First-principles data

Task: estimate the MACE-MPA-0+D3(BJ) (machine-learned potential) result for In₂La₂O₄I₃Br (I4mm).
Answer: wavenumber of the lowest-lying optical phonon at the Brillouin zone centre (negative if imaginary) -48.76 cm^-1

Q: What does HSE06+D3 give for HfSnPtSe6 (R3) (at 1 GPa)?
A: The volume change is -4.451 %.

Q: What does HSE give for RaAs₂O₆ (P3̄1m)?
A: The average volume per atom is 14.0 Å³/atom.

Q: What does PET-OMat-S (machine-learned potential) give for Ag₃NiCo₄ (R3̄m)?
A: The formation energy per atom is 0.40 eV atom⁻¹.

Q: What does optPBE-vdW give for Ag₂S₃ (R3̄m)?
A: The average volume per atom is 18.6 Å³/atom.

Q: What does GGA-PBEsol give for AlCr (P4/nmm)?
A: The θD from the mean sound velocity is 646.9 K.

Q: What does r2SCAN+rVV10 give for C (R-3m) (+0.5% uniaxial strain along [0001])?
A: The average volume per atom is 9.0 Å³/atom.
As measured, unstrained C (Fd-3m) has a volume of 5.67 Å³/atom (323 K, diffraction).

Q: What does M06-HF give for Hg₅CdS₅Se (P3m1)?
A: The theoretical smallest valence-to-conduction band gap at the same k-point is 5.074 eV.

Q: What does PBEsol+DMFT give for PtRhCo8 (P4/m) (+1% biaxial strain in the (001) plane)?
A: The maximum PM-phase persistent d-shell moment is 0.970 μ_B, the largest instantaneous d-electron local moment is 1.697 μ_B and the quasi-particle mass in units of the bare band mass is 2.567.

Task: estimate the r²SCAN result for cubic strontium stannate (under biaxial strain of +3% in the (111) plane, other dimensions fixed) (remark: doubtful).
Answer: orientationally averaged effective hole mass (harmonic average) 1.176 m0

Task: estimate the rSCAN result for AgAcTeO₆ (P312) (remark: doubtful: a missing or small moment may come from starting with too little spin, or none).
Answer: near-Fermi-level density of states (DOS, window half-width ≈ 0.2 eV) 0.897 states/eV per atom

Q: What does WC give for LuYLi₂S₄ (I4̄m2)?
A: The average volume per atom is 19.4 Å³/atom.

Q: What does HSEsol give for NiPtMo₄ (P2/m)?
A: The theoretical bandgap is 0.00 eV.

Task: estimate the r²SCAN result for 36H-silicon carbide (remark: without LO-TO splitting).
Answer: top zone-centre optical mode 972 cm^-1
In experiments on SiC (3-layer polytype, F-43m), the highest zone-centre phonon is 795 cm⁻¹ (Raman).

Task: estimate the HSE06+D3(BJ) result for α-O (C2/m) (-4.5% biaxial strain in the (100) plane).
Answer: orientationally averaged effective hole mass (harmonic average) 4.331 m0 and largest atomic spin magnetic moment 0.834 μ_B

Q: What does GGA-PBEsol give for cristobalite-type germanium dioxide (P4₁2₁2) (uniaxial [100] strain of -1%)?
A: The average volume per atom is 14.7 Å³/atom.
Experiment gives unstrained GeO2 (P42/mnm) a volume of 9.21 Å³/atom (diffraction).